Simulation summary

Compound	Symmetry	System	experiment	Functional	Remark	Result
Mn3 Pd5	Cmmm, #65	wavelength: 827, thickness: 10	-	r2SCAN meta-GGA	-	minimum plasma energy over polarizations 4.48 eV; ratio of the second-largest to the largest principal plasma energy 0.99; R(827 nm) 50 %; plasmonic FOM (−Re ε/Im ε) at 827 nm 0.00; lightness in CIE L*a*b* colour space 83; a* (+ red, − green) -2
As1 Ge1 Pr2	Cmcm, #63	(101)-oriented surface	-	r2SCAN meta-GGA	-	WF 3.34 eV
InAlN2	Pmc21	-	-	r2SCAN meta-GGA	-	electronic part of the relative permittivity at the r²SCAN level 5.48
Mo1 Sn2	P6_222, #180	-	-	r2SCAN+rVV10	-	E_form 0.01 eV atom⁻¹
Cu6Zn2Ge	P-1	-	-	r2SCAN meta-GGA	-	cell volume per atom 12.3 Å³ per atom
Cu1 Na3 O2	P4_2/mnm, #136	-	-	r2SCAN meta-GGA	-	cell volume per atom 16.7 Å³ per atom
Sr3Se2S	Cc	-	-	r2SCAN+rVV10	-	phononic thermal conductivity κ_ph parallel to the crystallographic a axis at 300 K from the BTE at the r2SCAN level 2.46 W/(m·K); b-axis κ_l at T = 300 K obtained by solving the BTE with the r²SCAN functional 2.25 W/(m·K); lattice contribution to the c-axis thermal conductivity at 300 K from Boltzmann transport theory at the r2SCAN level 2.55 W/(m·K); phonon MFP at 50% of cumulative κ_L at 300 K from the Boltzmann transport equation with r2SCAN 10.6 nm; direction-averaged phonon thermal conductivity of the isotopically pure crystal at 300 K from the Boltzmann transport equation with r2SCAN 2.43 W/(m·K); 4-phonon to total scattering rate ratio for heat-carrying modes (phonon BTE, r2SCAN, 300 K) 9.1 %
Ga5 Mn4 Ru1	P4/mmm, #123	-	-	r2SCAN meta-GGA	-	mass per unit volume 7.85 g/cm^3; E_hull (compound itself excluded from the hull) 63 meV per atom; energy of cohesion 3.56 eV atom⁻¹; total DOS at the Fermi energy 0.45 per eV per atom
Gd6TeO12	R-3	-	-	Boltzmann equation in r2SCAN	-	relative coherence contribution to the lattice thermal conductivity at 300 K (BTE, r2SCAN) 7.00 %; average frequency-normalised phonon broadening at 300 K at the r2SCAN level 1.9 %
Os3 Sn7	Im-3m, #229	(111)-oriented surface	-	r2SCAN meta-GGA	-	E_surf 1.07 J/m2
C4 Co1 Sc3	Immm, #71	-	-	r2SCAN, from the Fermi surface	-	mean plasma energy ħω_p 2.27 eV
Ge1 Nb2	Pnma, #62	-	-	G0W0 from r2SCAN	-	G0W0 electron lifetime at 2 eV 9.1 fs; G0W0 electron inelastic mean free path at 2 eV 2.4 nm; G0W0 electron inelastic mean free path at 5 eV 0.5 nm; hot-hole lifetime at 2 eV (G0W0) 9.9 fs; G0W0 hole inelastic mean free path at 2 eV 1.7 nm
Mg1 Ni4 O8	R-3m, #166	temperature: 600, mass of: Mg, mass: 87.6	-	Boltzmann equation in r2SCAN+U, with Mg's mass set to 87.6	without scattering by spins	average lattice thermal conductivity at 600 K (BTE, r2SCAN+U) with the atomic mass of one element changed 9.94 W/(m·K); maximum directional κ_lat at T = 600 K from the phonon BTE with r²SCAN+U force constants and an artificial mass for one element 12.99 W/(m·K); minimum over directions of the lattice thermal conductivity κ_l at 600 K from r2SCAN+U Boltzmann transport with mass substitution on one element 3.83 W/(m·K); lattice thermal conductivity anisotropy ratio κ_max/κ_min at 600 K (BTE, r2SCAN+U, one element's mass changed) 3.39; average κ_L without isotope scattering at 600 K (r2SCAN+U BTE, one element's mass changed) 10.19 W/(m·K); a-axis lattice thermal conductivity at 600 K (BTE, r2SCAN+U, atomic mass of one element modified) 12.99 W/(m·K)
InAlSe2	I4/mcm	-	-	HSE06 hybrid DFT	-	cell volume per atom 26.1 Å³ per atom
Ge1 Pt1 Sr1	P2_13, #198	(201)-oriented surface	-	r2SCAN+rVV10	-	WF 3.57 eV
Cu6 Gd1 I1 O8	Fm-3m, #225	-	-	r2SCAN+U	-	mass per unit volume 6.56 g/cm^3; E_hull (compound itself excluded from the hull) 44 meV per atom; total DOS at the Fermi energy 0.21 per eV per atom
Ba1 O6 Sb2	Cmcm, #63	-	-	r2SCAN meta-GGA	-	maximum directional lattice thermal conductivity at 300 K from the Boltzmann transport equation with r2SCAN 9.00 W/(m·K)
Ca3 Ga3 O12 Sn2	Ia-3d, #230	-	-	r2SCAN meta-GGA	the magnetic order is undecided	largest atomic magnetic moment 0.08 μ_B; spontaneous magnetization 0.05 T; absolute DOS spin polarization at E_F 94 %; energy of the lowest non-ferromagnetic order relative to the ferromagnetic state 3 meV per magnetic atom
O13 Ti8	R-3, #148	-	-	r2SCAN meta-GGA	-	mass per unit volume 4.08 g/cm^3; E_hull (compound itself excluded from the hull) 29 meV per atom; energy of cohesion 6.73 eV atom⁻¹
ordered Hf0.5Ti0.5N	P4/mmm, #123	-	-	r2SCAN+DMFT at 600 K with no U on the anions	-	DMFT optical conductivity integrated up to 0.5 eV, normalized to the band-structure value 89 %; visible light transmittance of a 10 nm metal film (DMFT) 67 %; DMFT solar absorptance of a flat surface 24.3 %; DMFT-calculated linear absorption coefficient for 5000 nm light 73.6 per μm; reflectance at a wavelength of 5000 nm from dynamical mean-field theory 97 %; paramagnetic gap from the DMFT optics calculation 0.0 eV
O1 Se1 Th1	P4/nmm, #129	-	volume = 19.10 Å³/atom (diffraction)	r2SCAN+rVV10	-	cell volume per atom 19.0 Å³ per atom
Li2 Mg1 O4 Ti1	I-4m2, #119	-	-	r2SCAN+rVV10	-	mass per unit volume 3.55 g/cm^3; E_hull (compound itself excluded from the hull) 28 meV per atom; energy of cohesion 5.59 eV atom⁻¹
Mg3ZnSe4	Pmn21	-	-	r2SCAN meta-GGA	-	mass per unit volume 3.72 g/cm^3; E_hull (compound itself excluded from the hull) 10 meV per atom; energy of cohesion 3.40 eV atom⁻¹
Hg2 In2 Te1	R-3m, #166	(0001)-oriented surface	-	r2SCAN+rVV10	-	E_surf 0.58 J/m2